Calculated properties

* Ru6CuRhAl16 (C2/m), +3% biaxial strain in the (001) plane: PET-OMAD-S (machine-learned potential) V/N 14.1 Å³ per atom
* Ti4PtS10 (C2/m), (001) in-plane biaxial strain of +3%: rev-vdW-DF2 V/N 19.6 Å³ per atom
* wurtzite-stannite CZTS: PET-OMat-S+D3(BJ) (machine-learned potential) V/N 19.5 Å³ per atom [experiment: Cu2ZnSnS4 (I-4): volume 20.02 Å³/atom (293 K, diffraction)]
* SrPbF6 (strontium hexafluoroplumbate) (R-3): DFT-PBEsol V/N 13.5 Å³ per atom [experiment: SrPbF6 (P42/mmc): volume 15.20 Å³/atom (diffraction)]
* AgAl (Pm-3m): DFT-PBEsol V/N 16.2 Å³ per atom [experiment: AgAl (R-3m): volume 17.18 Å³/atom (diffraction)]
* Ge2Si7C3 (Cm): PET-MAD-S 1.6 (machine-learned potential) V/N 15.0 Å³ per atom
* MoPt4 (I4/m), -1.2% biaxial strain in the (001) plane: DFT-PBEsol V/N 14.8 Å³ per atom
* CsRb2ReO4 (I-42m): DFT-PBEsol V/N 21.4 Å³ per atom
* Ba2MgSO6 (Fm-3m): DFT (LDA) V/N 11.4 Å³ per atom
* CsSnBiBr6 (P312): DFT-r2SCAN V/N 44.3 Å³ per atom
* FePt5 (P4/mmm): MACE-MPA-0 (machine-learned potential) V/N 15.2 Å³ per atom
* TaW6Al (R-3m): r2SCAN+SOC V/N 16.0 Å³ per atom